DFT results

[HSE06+D3(BJ)] V5S4Se6 (P3m1), -3.6% uniaxial strain along [1-100], other dimensions held: calculated band gap = 0.00 eV
[PBEsol+DMFT] monoclinic MoZrHfO6 (Cm): calculated band gap = 0.00 eV
[GGA-PBEsol] tetragonal Pd3CuSr2P4 (P-4m2), lattice fixed to that of Sr2CuNi3P4: calculated band gap = 0.00 eV
[DD-RSH-CAM] triclinic C22H10Cl4N2 (P-1), under 1 GPa pressure: calculated band gap = 2.93 eV
[HSEsol] orthorhombic ordered SnSe0.5Te0.5 (Pmn21): calculated band gap = 0.75 eV
[WC] tetragonal Al5CuRh4 (P4/mmm): calculated band gap = 0.00 eV
[HSE] monoclinic ordered LiAuSe0.5S0.5 (C2/m), +1% (010) biaxial strain (remark: doubtful: two programs disagree under PBEsol): calculated band gap = 1.93 eV
[HSE] wurtzite-derived Zn2PN3, -2.4% [100] uniaxial strain: calculated band gap = 4.17 eV [observed: unstrained Zn2PN3 (Cmc21): band gap = 3.7 eV (powder, diffuse reflectance)]